| compound | symmetry | case | experiment | method | remark | result |
|---|---|---|---|---|---|---|
| In4PAs2Sb | P-4m2, No. 115 | - | - | MACE-MPA-0 (machine-learned potential) | - | lowest zone-centre optic mode frequency (negative when imaginary) 44.23 cm-1 |
| dizirconium silicide | Pnma, No. 62 | - | Zr2Si (C16 tetragonal, I4/mcm): density 5.96 g/cm³ | r2SCAN meta-GGA | - | D_calc 5.874 g/cm³; nearest-neighbor distance averaged over all atoms 2.754 angstrom; unit-cell edge length a 7.108 angstrom; b lattice parameter 3.886 angstrom; c 8.619 angstrom; smallest separation between any zirconium atom and another atom 2.718 angstrom |
| Ta4Nb2C3 | P3m1, No. 156 | - | - | HSE06 hybrid DFT | - | atomic volume 13.8 Å3/atom |
| Mn2CoPd3 | Cmmm, No. 65 | - | - | r2SCAN meta-GGA | - | electronic density of states near the Fermi level (within about 0.2 eV) 0.640 states/eV per atom; degree of spin polarisation around EF -59.04 %; largest atomic spin magnetic moment 4.037 μB |
| MnNi3S4 | P-43m | - | - | DFT-LDA | - | enthalpy of formation -0.67 eV per atom |
| PtRu2NiGe4 | Pm, No. 6 | - | - | r2SCAN meta-GGA | - | atomic volume 14.9 Å3/atom |
| Cs2KSbF6 | Fm-3m, No. 225 | - | - | HSE06 hybrid DFT | - | computed direct band gap 5.522 eV |
| Mg2ZnS2Se | Cmc21, No. 36 | - | - | r2SCANh | - | computed band-gap energy 3.99 eV |
| ZrCo2Sb | P63/mmc | - | - | r2SCAN+rVV10 | - | atomic volume 15.3 Å3/atom |
| Hf4ZrRh | P4/mmm, No. 123 | -1% uniaxial strain along [001] | - | DFT-LDA | - | electronic density of states near the Fermi level (within about 0.2 eV) 1.046 states/eV per atom |
| Ti5W4Al | P4/mmm, No. 123 | - | - | HSE06 hybrid DFT | - | computed band-gap energy 0.00 eV |
| TaNbSn4 | I422, No. 97 | - | - | r2SCAN+SOC | doubtful: it includes the strain energy of another functional's geometry | enthalpy of formation -0.02 eV per atom |
| LaAlTiO5 | C2/c | +3% biaxial strain in the (001) plane, other dimensions held | - | DFT (PBEsol) | - | computed band-gap energy 3.48 eV |
| HfNbS3Te | P3m1, No. 156 | - | - | PBEsol+DMFT | - | max. long-lived d moment (PM state) 0.271 μB; maximum short-time (τ = 0) d-shell moment 1.692 μB; quasiparticle mass enhancement 1/Z 1.167 |
| Ge2Bi2Se5 | - | free-standing 2D crystal, +1% biaxial strain in its plane | - | r2SCAN meta-GGA | - | conduction band minimum below the vacuum level 4.90 eV |
| Zr2Ta2C3 | C2/m | at 4.5 GPa | - | vdW-DF-cx | - | electronic density of states near the Fermi level (within about 0.2 eV) 0.287 states/eV per atom |
| ScNb4Fe5 | P4/mmm, No. 123 | - | - | TPSS | - | net spin moment 0.34 μB per atom |
| YGaBr6 | Fm-3m | - | - | SevenNet-l3i5 (machine-learned potential) | - | atomic volume 41.1 Å3/atom |
| LaPdInGa2 | Imm2 | +3% biaxial strain in the (100) plane | - | DFT (PBEsol) | - | atomic volume 21.8 Å3/atom |
| CuAlSnSe4 | Imma, No. 74 | - | - | MS2 | - | atomic volume 22.0 Å3/atom |
| NpBr4 | I41/amd | +0.75% biaxial strain in the (100) plane | - | DFT (PBEsol) | - | largest atomic spin magnetic moment 3.085 μB; total energy per atom referenced to zero strain 0.747 meV/atom; average in-plane stress (tensile positive) 0.536 GPa |
| PbS2O8 | C2/m, No. 12 | - | - | DD-PBE0 | - | computed direct band gap 3.197 eV; median optical excitation energy 11.22 eV |
| MnS2 | Fmm2 | - | MnS2 (pyrite, Pa-3): highest zone-centre phonon 480 cm⁻¹ (powder, Raman scattering in diamond anvil cell) | DFT-LDA | without LO-TO splitting | maximum zone-center phonon frequency (no LO-TO splitting) 430 cm-1 |
| CsRbNaYCl6 | F-43m, No. 216 | -1.6% biaxial strain in the (001) plane | - | DFT-LDA | - | average electron effective mass 1.27 m0 |
| dinickel boride | P63/mmc, No. 194 | - | - | HSE06 hybrid DFT | - | lowest zone-centre optic mode frequency (negative when imaginary) 71.91 cm-1 |
| Li5NCl2 | Immm, No. 71 | - | - | LAK | - | computed band-gap energy 2.87 eV |
| Lu2CoCuO6 | R-3, No. 148 | - | - | r2SCAN meta-GGA | - | net spin moment 0.20 μB per atom |
| Gd2S3-type yttrium sesquioxide | Pnma, No. 62 | -1% uniaxial strain along [010] | unstrained Y2O3 (Ia-3): band gap 5.5 eV | HSE06 hybrid DFT | - | computed band-gap energy 4.32 eV |
| SrCu | P63/mmc | - | - | DFT (PBEsol) | - | C33 37.07 GPa; C44 7.70 GPa; Poisson's ratio from the Hill-averaged bulk and shear moduli 0.292; vL (polycrystal) 3.208 km/s; polycrystalline shear wave velocity 1.738 km/s; elastic-constant Debye temperature TD 186.3 K |
| In4AlP2Sb3 | C2, No. 5 | +5.4% shear strain between [001] and [010] | - | r2SCAN meta-GGA | - | nearest-neighbor distance averaged over all atoms 2.564 angstrom; minimum first-shell distance around In 2.566 angstrom; first-shell In bond distance (max.) 2.840 angstrom |
| Hf5TaAg2 | P-4m2 | - | - | DFT (PBEsol) | - | atomic volume 19.4 Å3/atom |
| Ag2FeSe2O6 | R-3m, No. 166 | - | - | OFR2 | not the ground state; doubtful: it includes the strain energy of another functional's geometry | enthalpy of formation -0.63 eV per atom |